DFT results

SevenNet-l3i5 (machine-learned potential) predicts that GeSiO4 (Cmmm) (+1.2% uniaxial strain along [100]) has a cell volume per atom of 8.9 Å3/atom.
MACE-MPA-0 (machine-learned potential) gives hexagonal Co6PtNi (No. 187) a cell volume per atom of 11.6 Å3/atom.
PBE+D3 gives trigonal InBNP (No. 156) a cell volume per atom of 14.0 Å3/atom.
RPBE predicts that VO2(R) has a cell volume per atom of 10.3 Å3/atom. Measurements on VO2 (P42/mnm) find a volume of 9.77 Å³/atom (diffraction).